DFT results

[PET-OMAD-S+D3(BJ) (machine-learned potential)] As2SeTe2 (space group R3m) (remark: without LO-TO splitting): highest zone-center phonon frequency = 204 cm-1
[SevenNet-0 (machine-learned potential)] HfWO5 (space group Pmc21) (remark: without LO-TO splitting): highest zone-center phonon frequency = 946 cm-1
[r2SCAN] nickel monosilicide (space group Pmmn) (remark: without LO-TO splitting): highest zone-center phonon frequency = 422 cm-1; vs expt.: NiSi (Pnma): highest zone-centre phonon = 398 cm⁻¹ (film, Raman scattering at room temperature)
[SevenNet-0 (machine-learned potential)] AuCu2Cl3 (space group Cmc2_1) (remark: doubtful: it relaxed to a cell whose proportions differ from the given one's by over 8%; without LO-TO splitting): highest zone-center phonon frequency = 263 cm-1
[EAM (force field)] Fe3CoPt3Ni5 (space group Pmmm) (remark: without LO-TO splitting): highest zone-center phonon frequency = 293 cm-1
[PBEsol] MgZn3O4 (space group P3m1), (11-20) in-plane biaxial strain of -2.4% (remark: without LO-TO splitting): highest zone-center phonon frequency = 588 cm-1
[PBE] cubic dimagnesium stannide, 3 GPa (remark: without LO-TO splitting): highest zone-center phonon frequency = 229 cm-1; vs expt.: Mg2Sn (antifluorite, Fm-3m) at ambient pressure: highest zone-centre phonon = 221 cm⁻¹ (ceramic, 300 K, Raman spectroscopy)
[PBEsol] rock-salt lithium iodide (remark: without LO-TO splitting): highest zone-center phonon frequency = 161 cm-1; vs expt.: LiI (Fm-3m): highest zone-centre phonon = 144 cm⁻¹ (film, far-infrared transmission)
[PET-OMat-S (machine-learned potential)] Ba2LaRu3O9 (space group P-3m1) (remark: without LO-TO splitting): highest zone-center phonon frequency = 621 cm-1
[Stillinger-Weber (force field)] Cd2SSe (space group P3m1), uniaxial [0001] strain of -1.5% (remark: without LO-TO splitting): highest zone-center phonon frequency = 366 cm-1
[MACE-MPA-0+D3(BJ) (machine-learned potential)] Na2MgSn (space group P6_3/mmc), uniaxial [0001] strain of +1% (remark: without LO-TO splitting): highest zone-center phonon frequency = 234 cm-1
[rigid-ion Morse (force field)] BaSr2MgSn2O8 (space group P-3m1) (remark: without LO-TO splitting): highest zone-center phonon frequency = 861 cm-1
[SevenNet-0 (machine-learned potential)] MgNiO2 (space group P3m1) (remark: without LO-TO splitting): highest zone-center phonon frequency = 506 cm-1
[r2SCAN+rVV10] SnSiO4 (space group Cmmm) (remark: without LO-TO splitting): highest zone-center phonon frequency = 866 cm-1
[PBEsol] GaAl3N4 (space group P-43m), applied [001]–[110] shear of +1.8% (remark: without LO-TO splitting): highest zone-center phonon frequency = 704 cm-1
[SevenNet-0 (machine-learned potential)] SnGe2Se3 (space group I4/mmm) (remark: without LO-TO splitting): highest zone-center phonon frequency = 125 cm-1
[PBEsol] GeSiO4 (space group P2_12_12) (remark: without LO-TO splitting): highest zone-center phonon frequency = 840 cm-1
[MACE-MPA-0 (machine-learned potential)] RuAl2B6 (space group R-3m) (remark: without LO-TO splitting): highest zone-center phonon frequency = 706 cm-1
[PET-MAD-S 1.6 (machine-learned potential)] Pb2SiC (space group Pmm2) (remark: without LO-TO splitting): highest zone-center phonon frequency = 879 cm-1
[PBE] tin(IV) oxide (space group P3_221) (remark: without LO-TO splitting): highest zone-center phonon frequency = 753 cm-1; vs expt.: SnO2 (rutile, P42/mnm): highest zone-centre phonon = 782 cm⁻¹ (single crystal, B2g)
[PET-OMat-S (machine-learned potential)] CoNiSi2 (space group P4/mmm), (100) in-plane biaxial strain of -2.4% (remark: without LO-TO splitting): highest zone-center phonon frequency = 379 cm-1
[PBEsol] lanthanum aluminium oxide (space group P3m1) (remark: without LO-TO splitting): highest zone-center phonon frequency = 710 cm-1
[PET-MAD-S 1.6 (machine-learned potential)] nickel(IV) oxide, nanosheet, ε_biax = -1.5% in plane (remark: without LO-TO splitting): highest zone-center phonon frequency = 674 cm-1
[PBE+D3(BJ)] InGaS2 (space group P-3m1) (remark: without LO-TO splitting): highest zone-center phonon frequency = 323 cm-1